First-principles data

Q: What does HSE12s give for ZrIrLiAl (space group F-43m)?
A: The lowest q = 0 optical phonon frequency ν_opt (minus sign if imaginary) is 146.5 1/cm.

Q: What does PET-OMAD-S (machine-learned potential) give for HfZr3Ag2 (space group P4mm)?
A: The E_f is -0.12 eV atom⁻¹.

Q: What does DFT-PBEsol give for Ac₂SeSBr₂ (space group #115)?
A: The calculated direct band gap is 3.105 eV.

Q: What does DFT-r2SCAN give for Mo₂RhAl (space group #47)?
A: The E_f is -0.26 eV atom⁻¹.

Q: What does DFT (LDA) give for BaPd₂ (space group #191)?
A: The K0 is 75 GPa.

Q: What does PET-OMat-S+D3(BJ) (machine-learned potential) give for antiperovskite Mg₃NBi (P = 5 GPa)?
A: The mean κ_lat (T = 300 K) is 8.026 W m⁻¹ K⁻¹ and the average lattice thermal conductivity of the isotopically pure crystal at 300 K is 8.243 W m⁻¹ K⁻¹.

Task: estimate the PBEsol+SOC result for CoCu₂In₂ (space group #156) (P = 4 GPa).
Answer: density of states within about 0.2 eV of the Fermi energy 0.713 states/eV per atom and maximum magnitude of the site-projected orbital moment 0.040 μB

Q: What does DFT-PBEsol give for RbCdClBr2 (space group P21/m)?
A: The static relative permittivity is 8.4.

Task: estimate the r2SCAN+rVV10 result for CaCdF₂Cl₂ (space group #10) (remark: doubtful: it includes the strain energy of another functional's geometry).
Answer: enthalpy of mixing ΔH_mix from the R3̄m end members CdFCl and CaFCl -3.782 meV atom⁻¹

Q: What does MS-PBEl give for V3Mo5 (space group P4/mmm) (at 16 GPa) (remark: doubtful: the average over energy may be far from the value at the Fermi level itself, and can even change the other way)?
A: The density of states within about 0.2 eV of the Fermi energy is 0.513 states/eV per atom.

Task: estimate the DFT-r2SCAN result for V₂Ru₃Zn (space group #123) (remark: doubtful: the k-mesh, or the interpolation on it, may be too coarse).
Answer: lattice parameter a 2.991 Å and c 8.963 Å

Q: What does DFT-HSE06 give for AlZr (space group #164)?
A: The density of states within about 0.2 eV of the Fermi energy is 0.462 states/eV per atom and the mean carrier speed at the Fermi energy is 6.396 10⁵ m/s.

Task: estimate the DFT-r2SCAN result for ScIn₂N₃ (space group #156) ((0001) in-plane biaxial strain of +1%).
Answer: lattice parameter a 3.553 Å, c 8.483 Å, density 5.670 g/cm³, mean nearest-neighbor separation 2.138 Å, shortest center-to-vertex distance in the In coordination polyhedron 2.165 Å and longest In bond length in the first coordination shell 2.182 Å

Task: estimate the RS-DDH result for InAl₂N₃ (space group #164) (P = 12 GPa).
Answer: calculated electronic band gap 4.30 eV

Task: estimate the SevenNet-0 (machine-learned potential) result for Ba₄PtP (space group #10).
Answer: mean atomic volume 52.0 Å³/atom

Task: estimate the MACE-MPA-0 (machine-learned potential) result for TiAlO₃ (space group #148) (+1% biaxial strain parallel to (0001), zero out-of-plane strain).
Answer: energy relative to the unstrained structure 2.995 meV atom⁻¹ and ⟨σ∥⟩ (tension positive) 4.835 GPa

Task: estimate the DFT-r2SCAN result for In₂GaSb₃ (space group #156).
Answer: density of states within about 0.2 eV of the Fermi energy 0.024 states/eV per atom

Task: estimate the DFT-PBEsol result for NiB4 (space group R-3m) (-2% biaxial strain in the (0001) plane).
Answer: mean atomic volume 7.0 Å³/atom

Task: estimate the r2SCAN+D3(BJ) result for Y₂OH₄ (space group #166).
Answer: lowest q = 0 optical phonon frequency ν_opt (minus sign if imaginary) 118.8 1/cm, ⟨ε∞⟩ 6.365 and directionally averaged long-wavelength refractive index 2.523

Measurements on unstrained SiS2 (I-42d) find a volume of 21.34 Å³/atom (diffraction).
Task: estimate the DFT-PBEsol result for HP3-SiS₂ ((001) in-plane biaxial strain of -1.6%).
Answer: mean atomic volume 21.3 Å³/atom

Task: estimate the EV93 result for Mg₂Zn₄S₃Se₃ (space group #10) (remark: doubtful: the gap is so narrow that the bands may be inverted).
Answer: reciprocal of the direction-averaged inverse hole effective mass 0.444 mₑ

Task: estimate the GAM result for CdI2-type VI₂ (uniaxial strain ∥ [11̄00]: -3%).
Answer: magnetization M 1.00 μB per atom

Task: estimate the DFT-HSE06 result for Hf₂ZrN (space group #5).
Answer: density of states within about 0.4 eV of the Fermi energy 0.308 states/eV per atom and enthalpy of mixing ΔH_mix from the P6322 end members Hf₃N and Zr₃N -0.76 meV atom⁻¹

Q: What does MACE-MPA-0 (machine-learned potential) give for HfAg₂Au (space group #139)?
A: The E_f is -0.14 eV atom⁻¹.